Simulation summary

Compound	Space group	Case	Functional	Remark	Result	observed
Cd5S2Se2Te	I-4m2	-	GGA-PBEsol	-	frequency of the lowest Γ-point optical mode (negative values denote imaginary frequencies) 29.30 cm^-1	-
ordered Ga0.5Al1.5O3	R3	-	vdW-DF	-	calculated maximum gap around the Fermi energy 5.031 eV; calculated energy gap between occupied and unoccupied states 5.031 eV	Ga0.5Al1.5O3 (alloy, R-3c): band gap = 7.88 eV (film, XPS energy-loss onset)
B5P3As2	Imm2	S substituting for P (site 2 of 2), 1 in 9	r2SCAN+rVV10	doubtful: it includes the strain energy of another functional's geometry	substitutional energy 1.90 eV	-
ordered Ge0.5Sn0.5O2(010) surface	Cmmm	slab thickness = 10.0 Å	TPSS	-	ionization potential (IP) 7.17 eV	-
ordered Ga1.5Al0.5O3	Cm	neutral oxygen self-interstitial, 30-atom host supercell, chemical potentials taken from the elemental phases	GGA-PBEsol	-	formation enthalpy 2.07 eV	-
RuNiSi4(11-20) surface	R-3m	slab thickness = 5.8 Å	MACE-MPA-0 (machine-learned potential)	-	surface energy γ 1.24 J m⁻²	-
Y3Au4	R-3	neutral N interstitial, 28-atom cell	GGA-PBEsol	-	DOS within ~0.4 eV of EF 0.572 states/eV per atom	-
ZnAlGaSe4	I-4	-	GGA-PBE	-	ΔEf -0.74 eV atom⁻¹	-
B1 PbS	-	neutral vacant sulfur site, 32-atom supercell, S-rich conditions	GGA-PBE	doubtful: it includes the strain energy of another functional's geometry	formation enthalpy 1.81 eV	-
ordered Ba0.25Ca0.75FCl	I4mm	-	r²SCAN	-	ΔEf -3.51 eV atom⁻¹	-
ordered Sn0.25Si0.75O2	Cmmm	nitrogen-for-oxygen substitution (next to 2 Si and 1 Sn), 3.12% N-doped	PBE+D3	-	total magnetic moment per cell 1 μ_B; maximum site-projected spin moment 0.837 μ_B	-
Cr3NiSb4	P-3m1	-	GGA-PBEsol	-	magnetization M 1.03 μB/atom	-
Li4CdP2(11-20) surface	R-3m	slab thickness = 10.9 Å	r²SCAN	-	ionization potential (IP) 4.41 eV	-
ordered ScMg0.5Zn0.5AlO4	Imm2	-	B3LYP	-	calculated Eg 6.15 eV	-
NaCl-type CsBr(001) surface	-	slab thickness = 14.4 Å	revPBE+D3(BJ)	doubtful: it includes the strain energy of another functional's geometry	surface energy γ 0.16 J m⁻²	-
CoPtSi4	R-3m	(11-20) surface, 7.7 Å film	GGA-PBEsol	-	DOS within ~0.2 eV of EF 0.434 states/eV per atom	-